Simulation summary

compound, symmetry, case, method, remark, result, experiment
Ta2MoWN4, P-6m2, 2 + 2 superlattice, LDA, doubtful: it includes the strain energy of another functional's geometry, enthalpy of formation -1.3 eV atom⁻¹, -
tetragonal Li1 Sc1, #123, superlattice period 1 + 1, PBEsol, -, electronic DOS in a window of about ±0.4 eV centered on the Fermi energy 1.296 states/eV per atom, -
In3Ga3P2As2Sb2, Pmn21, 2 + 2 superlattice, r2SCAN, doubtful: the gap is so narrow that the bands may be inverted, hole effective mass mh* harmonically averaged over directions 0.066 mₑ, -
monoclinic Al1 Ga1 In2 N4, #8, superlattice period 1 + 1, PBEsol, -, mass density 6.067 g/cm^3; average nearest-neighbour interatomic distance 1.976 angstrom; lattice constant a 12.24 angstrom; b 3.327 angstrom; length of lattice vector c 5.810 angstrom; lattice angle β of the conventional cell 117.8 degrees, -
monoclinic Ni2 Pt1 Ru1 Si4, #6, -, MACE-MPA-0 (machine-learned potential), -, volume 13 Å^3/atom, -
orthorhombic Fe1 S1 Te1, #31, -, HSEsol, -, calculated energy band gap 1.2 eV, -
As1 Br1 V1, -, "2D sheet, two stacked monolayers, same orientation, arsenic over hollow sites", PBE+D3(BJ), doubtful, work function φ 4.1 eV, -
B1 N1, -, 2D sheet, PBE+D2, -, EA 1.1 eV, -
Li4In2SbAs, P4/mmm, 1 + 1 superlattice, PET-OMAD-S (machine-learned potential), doubtful: it relaxed to a cell whose proportions differ from the given one's by over 8%, VRH shear modulus G 16.32 GPa; modulus of elasticity (Hill average) 42.93 GPa; c11 68.75 GPa; c12 21.93 GPa; c13 29.35 GPa; c33 50.72 GPa, -
orthorhombic Cd1 Pd1 Ti1 Zn1, #25, -, PBEsol, -, volume 16 Å^3/atom, -
ordered GaTe0.5Se0.5, -, "2D sheet, double layer, 180° relative rotation, Te facing a hollow of the other layer", LDA, doubtful, EA 4.7 eV, -
hexagonal Ge1 Mo1 Si1 Ti1, #187, superlattice period 4 + 4, PBE, -, enthalpy of formation -0.3 eV atom⁻¹, -
C1 S1 Si1 Sn1, -, "2D sheet, bilayer, 180° twist, Sn on top of Sn", PBE+D3(BJ), -, lattice constant a 3.487 angstrom; average nearest-neighbour interatomic distance 2.011 angstrom; height difference Δz between the highest and lowest atoms 10.97 angstrom; interlayer separation d (center to center) 7.076 angstrom, -
Ag, -, -, PET-OMat-S (machine-learned potential), -, volume 18 Å^3/atom, "volume 17.05 Å³/atom (293 K, diffraction)"
tetragonal Li2 Nb1 O7 Sr1 Ta1, #107, superlattice period 1 + 1, PBE, -, hole effective mass mh* harmonically averaged over directions 1.653 mₑ, -
S1 Se1 Sn1, -, 2D sheet, HSE03, -, calculated lowest direct bandgap 1.931 eV, -
I2 Mg1, -, "2D sheet, parallel bilayer, I-on-Mg stacking", r2SCAN+D3(BJ), -, EA 2.6 eV, -
TmFe2Si2, I4/mmm, -, PBE, -, enthalpy of formation -0.6 eV atom⁻¹, -
monoclinic Ge4 Ni1 Pd1 Pt2, #4, superlattice period 2 + 2, SevenNet-l3i5 (machine-learned potential), -, VRH shear modulus G 27.71 GPa; modulus of elasticity (Hill average) 77.53 GPa, -
MoTeSe, P63mc, -, r2SCAN+rVV10, -, calculated energy band gap 0.8 eV, -
cubic Co1 Cr2 Rh1, #225, -, RPBE, doubtful: it includes the strain energy of another functional's geometry, enthalpy of formation 0.2 eV atom⁻¹, -
trigonal Au6 Br1 I1 P2 Rb2, #156, superlattice period 1 + 1, SevenNet-l3i5 (machine-learned potential), -, c44 5.91 GPa, -
trigonal Hf2 S2 Se1 Te1, #156, superlattice period 4 + 4, PBE+D3(BJ), -, mass density 7.257 g/cm^3; average nearest-neighbour interatomic distance 2.613 angstrom; lattice constant a 3.690 angstrom; length of lattice vector c 48.72 angstrom; mean separation ⟨d⟩ between selenium and its 3 closest neighbors 2.675 angstrom; mean separation ⟨d⟩ between tellurium and its 3 closest neighbors 2.876 angstrom, -
ZrNbCN, Pmmm, 3 + 3 superlattice, PBE, -, electronic DOS in a window of about ±0.4 eV centered on the Fermi energy 0.382 states/eV per atom, -